First-principles data

Formula, Symmetry, Case, Method, Remark, Result, measured
RuCu, Amm2, -, optPBE-vdW, -, E_form 0.25 eV/atom, -
Ba4Zn, I4/m, -, GGA-PBEsol, -, volume 46.2 Å³/atom, -
SrGa2H6, R3m, -, PET-MAD-S 1.6+D3(BJ) (machine-learned potential), without LO-TO splitting, highest Γ-point phonon frequency 1888 1/cm, -
In6WO12, R-3, -, GGA-PBEsol, -, volume 12.3 Å³/atom, volume 12.19 Å³/atom (diffraction)
CsVCl6, F-43m, -, MACE-MPA-0 (machine-learned potential), without LO-TO splitting, highest Γ-point phonon frequency 318 1/cm, -
ZrRuNiZn, F-43m, -, GGA-PBEsol, -, volume 14.4 Å³/atom, -
SrO2 (strontium peroxide), Pna21, using the CaO2 cell parameters, r²SCAN, -, maximum phonon frequency at Γ (simulation cell) 1028 1/cm, -
TaRhRuCu, F-43m, -, HSE, without LO-TO splitting, highest Γ-point phonon frequency 206 1/cm, -
CdBe3S3Se, Pmm2, uniaxially strained by +3% along [100], DFT-LDA, -, volume 16.9 Å³/atom, -
La2CoNiO6, R-3, +2.4% shear strain between [11-20] and [1-100], GGA-PBEsol, -, magnetic moment 0.21 Bohr magnetons per atom, -
CrGe4, Im-3m, -, HSE, -, E_form 0.33 eV/atom, -
ZrIr2Li, P4/mmm, -, r²SCAN, -, "D(E) averaged from about 0.2 eV below to about 0.2 eV above EF 0.534 states/eV per atom; direction-averaged ωp 5.418 eV; ωp (basal plane) 6.063 eV; bare c-axis plasma frequency ωp,c 3.816 eV; directionally averaged resistivity–mean free path product 10.47 10⁻¹⁶ Ω m²; (ρλ)_ab 8.440 10⁻¹⁶ Ω m²", -
TiNH, F-43m, -, GGA-PBEsol, without LO-TO splitting, highest Γ-point phonon frequency 1104 1/cm, -
TiIrRuSn, I-4m2, -, GGA-PBEsol, -, B0 231 GPa, -
Ti3Pt2Au, P4/mmm, -, OFR2, -, volume 15.8 Å³/atom, -
Sc3AuIn2, P4/mmm, -, HSE, -, volume 21.5 Å³/atom, -
Sr2IrPdN2, Pmmm, -, GGA-PBEsol, without LO-TO splitting, highest Γ-point phonon frequency 868 1/cm, -
ZnAl2S4 (zinc thioaluminate), P-42m, -, HSE, -, calculated density 2.830 g/cm^3; mean nearest-neighbor separation 2.281 angstrom; a-axis lattice constant 5.176 angstrom; lattice constant c 5.422 angstrom; ⟨d⟩ from the Zn site to its 4 NNs 2.351 angstrom, "ZnAl2S4 (wurtzite, P63mc): density 2.65 g/cm³ (direct experimental density, not x-ray)"
Li2Ag2TiSe4, C222, -, rMS-RPBEl, -, volume 27.6 Å³/atom, -
B1 hafnium mononitride, -, "biaxial ε∥ = +1%, (111) plane", GGA-PBEsol, -, electron-phonon resistivity at 300 K 11.7 μΩ cm, unstrained HfN (Fm-3m): resistivity 32 μΩ cm (300 K)
TiSSe, P63mc, -, rVV10, without LO-TO splitting, highest Γ-point phonon frequency 344 1/cm, -
GeF4, I-43m, at 2 GPa, vdW-DF3-opt1, -, volume 13.5 Å³/atom, GeF4 (I-43m) at ambient pressure: volume 16.50 Å³/atom (diffraction)
Zn3PI3, Pm, uniaxially strained by -3.6% along [100], HSE, -, "computed direct gap Eg,dir 2.975 eV", -
WNbMo4, P-3m1, -, HSE, -, volume 15.8 Å³/atom, -